Computed values

[HSE] Hf2Al in P-62m, no. 189, cell parameters taken from Ti2Al: lowest q = 0 optical phonon frequency ν_opt (minus sign if imaginary) = 128.5 cm-1
[HSE] SrMg2H6 in P4/mmm, at 4 GPa: theoretical energy band gap = 3.73 eV
[PET-OMAD-S (machine-learned potential)] ScW2B4 in Immm, no. 71: V/N = 9.9 Å³ per atom
[GGA-PBEsol] Li2ZnSiS4 in I-42m: theoretical minimum direct band gap = 2.804 eV
[GGA-PBEsol] CuGa2S3Br in Cm, no. 8: me* = 0.21 m₀
[r²SCAN] Cs2ThPbSeS3 in Pm, no. 6: me* = 0.68 m₀
[rVV10] YTeH in C2/m, no. 12: mean distance between the yttrium site and the 4 closest atoms = 3.222 Å
[AM05] Zn3Al in Cmmm, no. 65 (remark: doubtful): density of states within about 0.2 eV of the Fermi energy = 0.256 states/eV per atom
[HISS] L12 TiPd3, -1.5% (111) biaxial strain (remark: without LO-TO splitting): maximum zone-center phonon frequency (no LO-TO splitting) = 247 cm-1
[GGA-PBEsol] Ca2ZnCd3Ga2Al2 in C2, no. 5, shear strain of +1.5% between the [001] and [010] directions (remark: without LO-TO splitting): maximum zone-center phonon frequency (no LO-TO splitting) = 266 cm-1
[LDA] Ge3S2BrCl in Cm: lowest q = 0 optical phonon frequency ν_opt (minus sign if imaginary) = 23.55 cm-1
[r²SCAN] Sc6Bi2PS3 in C2/m: E_f = -1.57 eV per atom
[GGA-PBEsol] AgAlO2 in P63/mmc, +1.12% shear strain between [11-20] and [0001] (remark: without LO-TO splitting): maximum zone-center phonon frequency (no LO-TO splitting) = 782 cm-1 [observed: unstrained AgAlO2 (3-layer polytype, R-3m): highest zone-centre phonon = 711 cm⁻¹ (powder, Raman)]
[HSE] Mg2Cd2STe3 in Pmm2, no. 25: lowest q = 0 optical phonon frequency ν_opt (minus sign if imaginary) = 38.15 cm-1
[MACE-MPA-0 (machine-learned potential)] BaCdBiH in P3m1, no. 156: compression modulus = 32 GPa
[r2SCAN+SOC] CsLiTe in Pnma, no. 62: theoretical minimum direct band gap = 2.559 eV